| compound | space group | system | method | remark | result | measured |
|---|---|---|---|---|---|---|
| InGaAlN3 | Cm, #8 | - | SevenNet-0 (machine-learned potential) | - | ΔEf -0.6 eV/atom | - |
| InAlSe3 | R3c | - | PET-OMat-S+D3(BJ) (machine-learned potential) | - | min. optical phonon freq. at Γ (imag. as negative) 63.54 cm^-1 | - |
| beta-AuSe | - | (0 1 0) surface plane, 7.5 Å thick film | r²SCAN | doubtful: it includes the strain energy of another functional's geometry | γ_surf 0.9 J/m2 | - |
| Cu4Mn2SiGeS8 | Pm, #6 | - | r²SCAN | - | directional harmonic mean hole mass ⟨1/mh*⟩⁻¹ 0.613 m₀; highest spin moment of any atom 4.338 μ_B; mixing energy relative to Cu2MnGeS4 and Cu2MnSiS4 in the Pmn21 structure 0.726 meV/atom | - |
| CoAl | P-6m2, #187 | (11-20) surface plane, 8.1 Å thick film | GGA-PBEsol | - | work function Φ 4.2 eV | - |
| SbAs | R3m, #160 | - | r²SCAN | - | unit cell dimension a 4.068 Å; cell length c 11.08 Å; mass density 6.168 g/cm³; average nearest-neighbour interatomic distance 2.729 Å; smallest interatomic separation 2.729 Å | a = 4.066, c = 10.889 Å (single crystal, 295 K, single-crystal X-ray diffraction); SbAs (hexagonal, R-3m): density 6 g/cm³ (298 K) |
| Sn2STe | R-3m, #166 | (11-20) surface plane, 6.4 Å thick film | optB88-vdW | - | work function Φ 4.4 eV | - |
| SnPb3SSe2Te | Pmmm, #47 | - | GGA-PBEsol | doubtful: the cell and its end members may not have kept one structure | mixing energy relative to Pb4SSe2Te and Sn4SSe2Te in the Pmmm structure -3.036 meV/atom | - |